Simulation summary

Within r²SCAN, CaRh2B2 (space group Fddd) is found to have a density of states within about 0.4 eV of the Fermi level of 0.209 states/eV per atom.

Within rVV10, Fe3GeTe2 (space group P63/mmc, hexagonal) is found to have a density of states within about 0.4 eV of the Fermi level of 0.806 states/eV per atom, a spin polarisation near the Fermi level of -19.90 % and a largest spin moment on one atom of 2.474 μB. When it is measured, the ordered moment is 1.625 μB (for Fe, saturation moment per Fe at 0 K).